First-principles data

Within r2SCAN, the orthorhombic Ga1 Ge3 Ti2 (111) surface (space group Amm2, #38) is found to have a surface energy σ of 1.39 J/m2.
tetragonal Au2 O4 Sr1 (space group I41/a, #88) was studied in r²SCAN0, where its E_f equals -1.14 eV atom⁻¹.
monoclinic Sc1 Se8 Ti4 (space group C2, #5) was studied in r2SCAN, where its E_f equals -1.45 eV atom⁻¹.
D022-TiGa3 (space group I4/mmm) was studied in r2SCAN, where its crystal density equals 6.90 g/cc, its signed distance to the hull of all other phases (positive above) equals -34 meV/atom, its atomization energy per atom equals 3.69 eV atom⁻¹ and its DOS at the Fermi level equals 0.33 per eV per atom.
cubic Al4 As1 Bi3 (space group P-43m, #215) (temperature: 900, bands: hse06, carriers: electrons, doping: 19) was studied in phonons at Γ and the response to a field (r²SCAN+rVV10), where its static dielectric constant εs (AMSET input) equals 15.0 and its effective polar optical phonon energy ħω_po equals 31 meV.
rhombohedral In1 Se8 Zr4 (space group R-3m, #166) (element: Zr) was studied in r²SCAN, with a core hole, where its mean Zr 3d5/2 core-level binding energy from core-hole calculations equals 180.28 eV and its ΔEB of Zr 3d5/2 (max − min over sites) equals 0.02 eV.
Within r²SCAN+rVV10, Ag4TeSe5 (space group Pm) is found to have an E_f of -0.04 eV atom⁻¹.
Within r2SCAN, hexagonal In2 S5 Zn2 (space group P63mc, #186) is found to have a r2SCAN electronic dielectric constant of 7.28.
Within PBEsol, tetragonal Ag6 Mg1 Sn1 (space group P4/mmm, #123) is found to have a mean atomic volume of 17.5 A^3/atom.
tetragonal Ca5 O1 Sn3 (space group I4/mcm, #140) was studied in HSE06, where its E_f equals -1.14 eV atom⁻¹.
tetragonal Cd2 Cu1 Zr1 (space group I4/mmm, #139) was studied in r2SCAN, where its mean atomic volume equals 18.6 A^3/atom.
Within r2SCAN, orthorhombic O3 Sr1 Zn2 (space group Pmn21, #31) is found to have a mean atomic volume of 13.8 A^3/atom.
Within HSE06, rhombohedral lanthanum aluminate is found to have a κph at room temperature along the most thermally conductive direction, from the BTE at the HSE06 level of 10.80 W m-1 K-1.
Within HSE06, monoclinic Lu1 S3 Sb1 (space group P21/m, #11) is found to have a calculated direct gap Eg^dir of 2.05 eV.
monoclinic Pt1 Te5 (space group P2/m, #10) was studied in anisotropic Eliashberg theory in PBEsol, where its superconducting transition temperature from anisotropic Eliashberg theory equals 0.2 K.
In experiments on Cu2 Ge2 Tm1 (I4/mmm), the volume is 16.46 Å³/atom (diffraction). Within r2SCAN, tetragonal Cu2 Ge2 Tm1 (space group I4/mmm, #139) is found to have a mean atomic volume of 16.3 A^3/atom.
tetragonal Ca1 P2 Si1 (space group I-42d, #122) was studied in r²SCAN+rVV10, where its crystal density equals 2.53 g/cc, its signed distance to the hull of all other phases (positive above) equals 29 meV/atom and its atomization energy per atom equals 4.34 eV atom⁻¹.
tetragonal Cu1 In2 Li1 Te4 (space group I-4, #82) was studied in derived from AMSET without the carriers' screening of phonons (r²SCAN's bands fitted to HSE06's, with spin-orbit coupling), and from the phonons' Boltzmann equation (r²SCAN), where its peak p-type ZT at 900 K with the lattice thermal conductivity scaled from 300 K equals 0.76.
Measurements on YAl3(BO3)4 (R32) find a thermal conductivity of 11.591 W/(m K) (single crystal, along c). YAB (YAB) (temperature: 300, grain: 20) was studied in r2SCAN, where its c-axis phonon thermal conductivity κph at room temperature (Boltzmann transport equation, r²SCAN meta-GGA) equals 11.24 W m-1 K-1.
Within r2SCAN, tetragonal Al2 Sc1 (space group I41/amd, #141) is found to have a net spin moment of 0.00 μ_B/atom.
When BAs (F-43m) is measured, the smallest direct gap is 4.12 eV (zinc blende, 300 K, spectroscopic ellipsometry) and the band gap is 1.81 eV (cubic). cubic BAs (space group F-43m) was studied in HSE06, where its calculated direct gap Eg^dir equals 4.11 eV and its calculated E_gap with SO coupling equals 1.75 eV.
Within r2SCAN, the cubic La3 Pd12 Zr1 (100) surface (space group Im-3m, #229) is found to have a surface energy σ of 1.52 J/m2.
Within Boltzmann equation in the hybrid HSE06, orthorhombic Mg1 O3 V1 (space group Cmcm, #63) (temperature: 300) (remark: without scattering by spins) is found to have an orientationally averaged κph at room temperature from the BTE with HSE06 force constants of 14.76 W m-1 K-1, a smallest principal value of the HSE06 BTE lattice thermal conductivity tensor at room temperature of 12.70 W m-1 K-1 and a ratio of maximum to minimum directional lattice thermal conductivity at room temperature from the Boltzmann transport equation with HSE06 of 1.25.
Within r²SCAN+DMFT at 600 K with a fixed double counting, paramagnetic, with an assumed rate for phonons, orthorhombic Mn3 Sn2 (space group Pnma, #62) is found to have a DMFT-calculated specific electrical resistance at 600 K of 237 μΩ·cm and a S (DMFT, 600 K) of 4.4 μV K⁻¹.
Within Boltzmann equation in r²SCAN, with S's mass set to 79, Zn3SeS2 (space group Cc) (temperature: 300, grain: 20, mass of: S, mass: 79.0) is found to have a four-phonon contribution to the total scattering rate of heat-carrying phonons at room temperature with one element's mass modified (BTE, r2SCAN) of 15.2 %, a Λ50 at room temperature (phonon BTE, r2SCAN, mass of one element changed) of 115.6 nm, a κph,a (300 K, r2SCAN BTE, modified mass for one atomic species) of 19.69 W m-1 K-1, a phonon thermal conductivity along the b axis at room temperature from r²SCAN Boltzmann transport calculations with the mass of one atomic species modified of 17.94 W m-1 K-1, a c-axis lattice thermal conductivity at room temperature from the Boltzmann transport equation in r2SCAN with the atomic mass of one element altered of 19.47 W m-1 K-1 and an orientationally averaged lattice thermal conductivity κ_lat with boundary scattering in 20 nm grains and the mass of one element changed (r²SCAN-BTE, T = 300 K) of 4.54 W m-1 K-1.
Within r2SCAN, the rhombohedral praseodymium aluminate (11-20) surface is found to have a surface energy σ of 1.57 J/m2.
Within r2SCAN, the monoclinic ordered AgIn0.5Ga0.5O2 (111) surface (space group C2/m, #12) is found to have an ionization energy of 5.40 eV.
hexagonal In1 Lu1 Pd1 (space group P-62m, #189) was studied in r2SCAN, where its crystal density equals 10.58 g/cc, its signed distance to the hull of all other phases (positive above) equals -29 meV/atom, its atomization energy per atom equals 4.47 eV atom⁻¹ and its DOS at the Fermi level equals 0.70 per eV per atom.
Within HSE06, tetragonal Ba1 Bi2 O1 Sr3 (space group I4mm, #107) is found to have a calculated direct gap Eg^dir of 1.26 eV.
monoclinic Co3 Pt7 (space group C2/m, #12) was studied in r2SCAN, where its shear elastic modulus equals 96 GPa and its Young modulus equals 255 GPa.
Within HSE06, rhombohedral As1 Ga1 S1 Zn1 (space group R3m, #160) is found to have an E_f of -0.67 eV atom⁻¹.
Within r²SCAN+rVV10, Li2BaSnTe4 (space group I-42m) is found to have a net spin moment of 0.00 μ_B/atom.